{"formula": "orthorhombic TiSi", "sg": "Cmmm, #65", "case": "+2.25% isotropic strain within the (001) plane", "xc": "r2SCAN", "density of states within about 0.2 eV of the Fermi level [states/eV per atom]": 0.537, "energy relative to the unstrained cell [meV/atom]": 9.863, "mean in-plane stress, positive in tension [GPa]": 4.610}
{"formula": "K2S3", "sg": "Cmc21", "case": "+1.5% biaxial strain in the (001) plane", "xc": "PBEsol", "longest distance from K to its first shell of neighbours [Å]": 3.593, "strain normal to the (001) plane [%]": -1.028}
{"formula": "HfSSe", "case": "two-dimensional crystal, uniaxial strain of +1.6% parallel to the shortest primitive vector", "xc": "PBE", "computed band gap [eV]": 0.7}
{"formula": "ZrTi6N7", "sg": "C2/m", "case": "-0.8% biaxial strain in the (001) plane", "xc": "r2SCAN", "density of states within about 0.4 eV of the Fermi level [states/eV per atom]": 0.396, "energy relative to the unstrained cell [meV/atom]": 2.477, "mean in-plane stress, positive in tension [GPa]": -4.708}
{"formula": "GaS", "sg": "P63/mmc", "xc": "LDA (VWN)", "computed band gap [eV]": 0.0, "experimental value": "GaS (phase not stated): band gap 2.5 eV (indirect, bulk)"}
{"formula": "HfTaC2", "sg": "Cm", "case": "-2% biaxial strain in the (001) plane", "xc": "MACE-MPA-0 (machine-learned potential)", "energy relative to the unstrained cell [meV/atom]": 22.30, "mean in-plane stress, positive in tension [GPa]": -15.62}
{"formula": "orthorhombic SnCd2MgO4", "sg": "Amm2, #38", "case": "+2% strain along [010], no Poisson relaxation", "xc": "optB86b-vdW", "mean electron mass [m_e]": 0.39}
{"formula": "trigonal SnCdCu2O4", "sg": "P-31m, #162", "xc": "LDA", "remark": "doubtful: it includes the strain energy of another functional's geometry", "energy relative to the P-3m1 order [meV/atom]": -214.7}
{"formula": "CoB", "sg": "Pnma", "case": "at 5 GPa", "xc": "PET-MAD-S 1.6 (machine-learned potential)", "volume [Å³/atom]": 7, "experimental value": "CoB (Pnma) at ambient pressure: volume 7.86 Å³/atom (diffraction)"}
{"formula": "rhombohedral VTi2Hf2N5", "sg": "R3m, #160", "xc": "SevenNet-0 (machine-learned potential)", "elastic constant C44 [GPa]": 105.2, "Poisson's ratio (Hill average)": 0.352, "longitudinal speed of sound in a polycrystal [km/s]": 6.333, "transverse speed of sound in a polycrystal [km/s]": 3.024, "elastic Debye temperature [K]": 464.4}
{"formula": "cubic WS2", "sg": "Pa-3, #205", "case": "P = 1 GPa", "xc": "PBEsol", "remark": "doubtful: it includes the strain energy of another functional's geometry", "enthalpy relative to the trigonal prismatic (2H) structure [meV/atom]": 668.6}
{"formula": "HfGe3O8", "sg": "Immm", "case": "on the lattice of TiGe3O8", "xc": "PBE", "mean distance to the nearest neighbour [Å]": 1.897, "mean distance from the Hf site to its 6 nearest neighbours [Å]": 2.023}
{"formula": "trigonal In2AlAsBi2", "sg": "P3m1, #156", "case": "P = 2 GPa", "xc": "PBEsol", "lattice constant a [Å]": 4.449, "lattice constant c [Å]": 10.90, "density [g/cm³]": 6.657, "mean distance to the nearest neighbour [Å]": 2.647}
{"formula": "rhombohedral In2Ni4MnSc", "sg": "R-3m, #166", "case": "+0.75% isotropic strain within the (0001) plane", "xc": "PBE", "strain normal to the (0001) plane [%]": -0.465}
{"formula": "α-Si3N4", "sg": "P31c", "xc": "PET-OMat-S (machine-learned potential)", "volume [Å³/atom]": 11, "experimental value": "volume 10.49 Å³/atom (diffraction)"}
{"formula": "tetragonal MoSiC2", "sg": "P-4m2, #115", "xc": "PBEsol", "energy of formation [eV/atom]": 0.4}